First-principles data

compound  symmetry  measured  method  remark  result
Al1 Cs1 O4 Ti1  No. 12  -  r2SCAN+rVV10  -  volume per atom 18.0 Å³/atom
In1 Mg1 Rh1  No. 47  -  GGA-PBE  -  crystallographic density Dx 6.44 g/cm³; formation energy with respect to competing phases -29 meV atom⁻¹; cohesive energy per atom 3.60 eV per atom; DOS at the Fermi level 0.34 per eV per atom
Ru1 Sc1 Sn1  No. 189  -  r²SCAN  -  G 47 GPa; tensile modulus 126 GPa
Cr2WO6  P-31m  Cr2WO6 (P42/mnm): volume 10.28 Å³/atom (diffraction)  a learned potential, at 300 K with vibrations, on a structure that the potential relaxed and DFT didn't  -  finite-temperature volume V at room temperature (MLIP, vibrations included) 9.95 Å³/atom
Mg1 O5 V4  No. 12  -  r²SCAN  -  volume per atom 9.7 Å³/atom
FeBe3  I4/mmm  -  r²SCAN  -  highest magnetic moment on any atom 1.77 μB; magnetisation μ0M 0.00 T; absolute spin polarisation at the Fermi level 0.0 %; energy by which FM order is favored over the best competing order -64 meV per magnetic atom
Li3UO4  I4/mmm  -  r²SCAN  -  formation energy per atom -2.81 eV per atom
Ge1 Hf3 O8  No. 1  -  GGA-PBE  -  magnetic moment 0.00 μ_B/atom
Fe1 Ga1 O6 Rh2  No. 187  -  r2SCAN+U  -  formation energy per atom -1.43 eV per atom
TaPO2N2  Cmcm  -  r2SCAN+rVV10  -  theoretical band-gap energy 0.80 eV
Al1 F4 Hg2  No. 139  -  GGA-PBE  -  crystallographic density Dx 7.50 g/cm³; formation energy with respect to competing phases 90 meV atom⁻¹; cohesive energy per atom 3.47 eV per atom; DOS at the Fermi level 0.17 per eV per atom
Cu1 Hf1  No. 221  -  GGA-PBE  -  highest magnetic moment on any atom 0.25 μB; magnetisation μ0M 0.19 T; absolute spin polarisation at the Fermi level 20 %; energy by which FM order is favored over the best competing order 11 meV per magnetic atom
bismuth tellurium bromide (BiTeBr)  No. 156  band gap 0.6 eV (polar trigonal layered, optical spectroscopy)  HSE06 with spin-orbit coupling  -  HSE06 band gap including spin-orbit coupling 0.66 eV; HSE06 spin splitting at the valence band maximum 191 meV; αR (VBM, HSE06) 2.29 eV Å; HSE06 share of the spin texture along one axis near the VBM 50 %; overall uniaxial spin fraction at the valence band maximum in HSE06 50 %; HSE06 spin-splitting energy ΔE at the CBM 141 meV
M-yttrium orthotantalate  -  -  r2SCANh  -  magnetic moment 0.00 μ_B/atom
orthorhombic Co2C  Pnnm  density 7.76 g/cm³  GGA-PBE  -  crystallographic density Dx 7.66 g/cm³; cohesive energy per atom 5.77 eV per atom
Zn2Si2AsP3  C2  -  r2SCANh  -  formation energy per atom -0.39 eV per atom
L12 VPd₃  -  -  r²SCAN  -  crystallographic density Dx 10.53 g/cm³; formation energy with respect to competing phases -7 meV atom⁻¹; cohesive energy per atom 4.52 eV per atom; DOS at the Fermi level 0.94 per eV per atom
Be1 Ca1 N3 V1  No. 14  -  r²SCAN  -  formation energy per atom -1.26 eV per atom
Au3 Cs1 P2 Tl2  No. 166  -  r2SCAN+rVV10  -  crystallographic density Dx 9.43 g/cm³; cohesive energy per atom 3.23 eV per atom
half-Heusler TiCoSb  F-43m  -  HSE06  -  theoretical min. direct gap 2.40 eV
Mn2Rh2Ir  I4/mmm  -  GGA-PBE  -  crystallographic density Dx 12.54 g/cm³; formation energy with respect to competing phases 8 meV atom⁻¹; cohesive energy per atom 5.54 eV per atom; DOS at the Fermi level 0.70 per eV per atom
La4Ni3O10  I4/mmm  -  r2SCAN+U  the magnetic order is undecided  highest magnetic moment on any atom 1.41 μB; magnetisation μ0M 0.23 T; absolute spin polarisation at the Fermi level 100 %; energy by which FM order is favored over the best competing order 0.0 meV per magnetic atom
Ag1 Te2 Y1  No. 156  -  HSE06  -  formation energy per atom -1.12 eV per atom
Ge2 O3 Rb2  No. 199  -  r2SCAN+rVV10  -  magnetic moment 0.00 μ_B/atom
Ba2LaTi2O7  I4/mmm  -  r²SCAN  the magnetic order is undecided  magnetic moment 0.00 μ_B/atom
C4O2N4S2  Pnnm  -  r2SCAN+D4  -  volume per atom 14.6 Å³/atom
strontium metasilicate (SrSiO₃)  No. 19  SrSiO3 (C2/c): volume 14.87 Å³/atom (293 K, diffraction)  GGA-PBE  -  volume per atom 14.7 Å³/atom
Cu2TcOCl4  C2/m  -  r2SCAN+rVV10  -  formation energy per atom -0.88 eV per atom
Cu1 In1 Se4 Y2  No. 63  -  r2SCAN+rVV10  -  volume per atom 25.0 Å³/atom
Hf2 Mg3 Nb2 S8  No. 8  -  r²SCAN  -  G 70 GPa; tensile modulus 170 GPa
I5 Sb1 Sr2 Te1  No. 12  -  HSE06  -  theoretical band-gap energy 1.75 eV
B4 Os1 Pa1  No. 65  -  r²SCAN  -  formation energy per atom -0.61 eV per atom